crystal  space group  functional  remark  result  measured
Al3Ni2Ce  P6/mmm  PBE0  -  atomic volume 16.5 Å³/atom  -
rock-salt EuS  Fm-3m  HSE06  -  total magnetic moment per atom 3.50 Bohr magnetons per atom  saturation moment per atom = 3.45 μB
zinc-blende InSb  F-43m  BEEF-vdW  without LO-TO splitting  top zone-centre optical mode 161 1/cm  highest zone-centre phonon = 184.8 cm⁻¹
B1 BaO  -  HSE06+D3  -  atomic volume 20.4 Å³/atom  -